Calculated properties

Fe2B (diiron boride) (I4/mcm, tetragonal) by hybrid DFT (HSE06) → density of states within about 0.4 eV of the Fermi energy 0.308 states/eV per atom, spin polarization P close to the Fermi level -23.32 %, largest local spin magnetic moment μ_spin 2.951 Bohr magnetons; vs lab value: ordered moment = 1.9 μB (tetragonal CuAl2-type, for Fe)
TaPd3(100) surface (Pmmn, orthorhombic), thickness t = 6.8 Å by DFT (r2SCAN) → density of states within about 0.2 eV of the Fermi energy 0.435 states/eV per atom